Computed values

When K2TaBr6 in P21/c is calculated with r²SCAN+rVV10, the ρ<sub>calc</sub> is 4.38 g/cm^3 and the atomisation energy per atom is 3.59 eV atom⁻¹.
When TiNa<sub>2</sub>O<sub>3</sub> in C2/m, No. 12 is calculated with r²SCAN, the V/N is 10.9 A^3/atom.
We ran r²SCAN+rVV10 on CdNa<sub>2</sub>S<sub>2</sub> in Pbcn, No. 60 and found that its E<sub>f</sub> is -1.08 eV atom⁻¹.
When Pt<sub>3</sub>BaH<sub>6</sub> in P6/mmm, No. 191 is calculated with r²SCAN, the V/N is 13.6 A^3/atom.
We ran HSE06 on CaThBr6 in Pmma and found that its calculated smallest valence-to-conduction band separation at the same k-point is 3.29 eV.
We ran r²SCAN+U on Rb2Co2O5 in R-3m and found that its calculated E<sub>gap</sub> is 1.77 eV.
We ran r²SCAN on double perovskite ReBa<sub>2</sub>LiO<sub>6</sub> and found that its r2SCAN electronic dielectric constant is 4.30.
We ran r²SCAN+U on VMgRbCl<sub>6</sub> in P312, No. 149 and found that its magnetic moment per atom is 0.22 μ_B/atom.
When CdSrK<sub>2</sub>Sb<sub>2</sub> in Pmc2<sub>1</sub>, No. 26 is calculated with HSE06, the calculated E<sub>gap</sub> is 0.86 eV.
When RbClO<sub>4</sub> in I-4, No. 82 is calculated with r²SCAN+rVV10, the V/N is 15.7 A^3/atom. As measured, RbClO4 (Pnma) has a volume of 16.82 Å³/atom (diffraction).
We ran r²SCAN+U+rVV10 on CrTiF₅ in #15 and found that its largest atomic magnetic moment is 3.03 μ_B, its spontaneous magnetization is 0.00 T and its lowest energy among non-FM spin configurations, referenced to FM is -11.9 meV per magnetic atom. In experiments on it, the saturation moment per atom is 0.254 μB.
We ran PBE on Pd<sub>2</sub>ScLi in Fm-3m, No. 225 and found that its V/N is 16.1 A^3/atom.
We ran r²SCAN+rVV10 on Al<sub>2</sub>Na<sub>2</sub>As<sub>2</sub>O<sub>7</sub> in P-3m1, No. 164 and found that its V/N is 14.7 A^3/atom.
When BiTi<sub>6</sub>Sb in Pm-3, No. 200 is calculated with PBE, the E<sub>f</sub> is -0.25 eV atom⁻¹.
We ran diffusion Monte Carlo on cohesion (with LDA's fixed nodes, against r²SCAN+rVV10) on IO<sub>2</sub> in C2, No. 5 and found that its cohesive energy correction ΔE<sub>coh</sub> from diffusion quantum Monte Carlo is -0.29 eV atom⁻¹.
When FeLiO<sub>2</sub> in C2/m, No. 12 is calculated with r²SCAN+U, the ρ<sub>calc</sub> is 4.43 g/cm^3 and the formation energy with respect to competing phases is 23 meV per atom. In experiments on FeLiO2 (cubic, Fm-3m), the density is 4.368 g/cm³ (single crystal).
We ran r²SCAN+rVV10 on Re<sub>3</sub>Ta<sub>3</sub>K<sub>2</sub>Se<sub>6</sub> in P-6, No. 174 and found that its ρ<sub>calc</sub> is 8.56 g/cm^3, its formation energy with respect to competing phases is 164 meV per atom and its atomisation energy per atom is 5.54 eV atom⁻¹.
When OsP<sub>4</sub> in C2/c, No. 15 is calculated with r²SCAN, the E<sub>f</sub> is -0.44 eV atom⁻¹.
We ran r²SCAN+rVV10 on H<sub>6</sub>O<sub>2</sub>LiAl<sub>3</sub>F<sub>12</sub> in R-3m, No. 166 and found that its magnetic moment per atom is 0.00 μ_B/atom.
When Cr<sub>5</sub>Na<sub>3</sub>O<sub>8</sub> in P2/m, No. 10 is calculated with r²SCAN+U (remark: the magnetic order is undecided), the largest atomic magnetic moment is 3.61 μ_B, the spontaneous magnetization is 0.35 T and the lowest energy among non-FM spin configurations, referenced to FM is -37 meV per magnetic atom.
When VCsCl<sub>3</sub> in P6<sub>3</sub>/mmc, No. 194 (u: 5.2, double counting: following, kelvin: 600) is calculated with PBEsol+DMFT at 600 K with U = 5.2 eV, paramagnetic, the energy gap from paramagnetic DMFT is 2.3 eV, the largest PM-state long-lived site magnetic moment along one axis calculated with DMFT is 2.9 μ_B and the largest instantaneous local magnetic moment along one axis from DMFT is 3.02 μ_B.
We ran r²SCAN on NaCaRh4As4 in P4/mmm and found that its ρ<sub>calc</sub> is 6.83 g/cm^3, its formation energy with respect to competing phases is 25 meV per atom, its atomisation energy per atom is 4.36 eV atom⁻¹ and its total density of states (TDOS) at E<sub>F</sub> is 0.45 per eV per atom.
We ran PBE on Rb3NaO2 in Ibam and found that its calculated E<sub>gap</sub> is 1.25 eV.
We ran r²SCAN on Cs₂LiScBr₆ in #225 and found that its ρ<sub>calc</sub> is 4.12 g/cm^3, its formation energy with respect to competing phases is 8 meV per atom and its atomisation energy per atom is 3.51 eV atom⁻¹.
When 2H-CuAlO2 in P63/mmc is calculated with r²SCAN, the shear modulus is 88 GPa and the E-modulus is 229 GPa.
We ran r²SCAN on InCsH<sub>2</sub> in Cmcm, No. 63 and found that its E<sub>f</sub> is -0.26 eV atom⁻¹.
We ran PBE on Zr2Pd2In in P42/mnm and found that its magnetic moment per atom is 0.00 μ_B/atom.
We ran PBE on Bi<sub>2</sub>AlNaCs<sub>2</sub> in Ibam, No. 72 and found that its V/N is 40.9 A^3/atom.
We ran PBE on SnMgF<sub>6</sub> in R-3, No. 148 and found that its V/N is 15.0 A^3/atom.
When TiLi<sub>2</sub>S<sub>3</sub> in C2/m, No. 12 is calculated with r²SCAN, the E<sub>f</sub> is -1.56 eV atom⁻¹.
We ran r²SCAN+rVV10 on AlAgS<sub>2</sub> in P3m1, No. 156 and found that its V/N is 18.1 A^3/atom. Experimentally, it has a volume of 18.14 Å³/atom (diffraction).
When RbScS<sub>2</sub>O<sub>8</sub> in P-3, No. 147 is calculated with an optimally tuned hybrid (PBE-based, with a spin-orbit correction), the calculated E<sub>g</sub>^dir − E<sub>g</sub> (optimally tuned hybrid) is 0.07 eV.